Calculated properties

1. La2O3 in R-3c: HSE06 formation energy from the elements -3.47 eV atom⁻¹ [experiment: La2O3 (P-3m1): formation enthalpy = -1792 kJ/mol (powder, 298.15 K, assessed combustion and solution calorimetry)]
2. Bi2Mn2O7 in Fd-3m: r²SCAN+U mean atomic volume 11.9 A^3/atom
3. LuZnF5 in C2/c: PBE0 formation energy from the elements -3.47 eV atom⁻¹
4. Li5SrMgBi3 in R3m, temperature: 300: Boltzmann equation in r²SCAN+rVV10 (remark: relaxed again to a volume 9% larger than its try's) BTE-calculated mean phonon thermal conductivity κph at 300 K using the r²SCAN functional 1.62 W/mK, κ_lat along the lowest-conductivity axis (T = 300 K, BTE, r²SCAN) 1.25 W/mK, max-to-min anisotropy ratio of the phonon thermal conductivity at 300 K from r²SCAN BTE calculations 1.45, mean phonon Γ/ω at 300 K (r2SCAN BTE) 5.23 %, ratio of coherence conductivity κc to total lattice thermal conductivity κL at 300 K (BTE with the r2SCAN functional) 12.44 %